Calculated properties

hybrid DFT (HSE06) gives rock salt CdSe (-1% equibiaxial strain in (001)) a mean atomic volume of 22.7 Å³ per atom. In experiments on unstrained CdSe (P63mc), the volume is 28.05 Å³/atom (diffraction).